Computed values

Crystal  Space group  System  Method  Remark  CBM depth below vacuum [eV]  experimental value
Cu2WP2Cl2  -  V_Cl[0] center in a sheet, 28-atom cell  PBEsol0  doubtful  4.09  -
InGa2As2Sb  P3m1  (11-20) surface plane, 8.5 Å film  GGA-PBE  -  3.97  -
PbSnO2  P21/m  sheet, 2 layers  HSE06@PBE  -  2.74  -
ScCu2AlO4  C2/m  (010) surface plane, 4.5 Å film  DFT-LDA  -  2.93  -
GeBiSbTe4  R3m  freestanding sheet, 2 layers  vdW-DF-C09  doubtful  4.23  -
In2BAs3  P3m1  (11-20) surface plane, 8.0 Å film  PBEsol+D3  -  4.08  -
ordered PbSe0.6Te0.4  C2/m  (100) surface plane, 12.7 Å film  PBE0@PBE  -  3.43  -
Ba2CdAs2  Cmc21  (100) surface plane, 4.6 Å film  GGA-PBEsol  -  1.56  -
wurtzite CdS  P63mc  (10-10) surface, 14.3 Å film  GGA-PBEsol  -  4.60  CdS (P63mc): electron affinity = 4.8 eV (single crystal, photoemission)
nantokite (CuCl)  -  (110) surface plane, 9.4 Å film  HSE  -  3.68  -
WSSe  Cm  freestanding sheet, 2 layers  DFT-LDA  -  3.61  -
β-KBiS2  -  (11-20) surface plane, 12.3 Å film  RPBE  -  2.45  -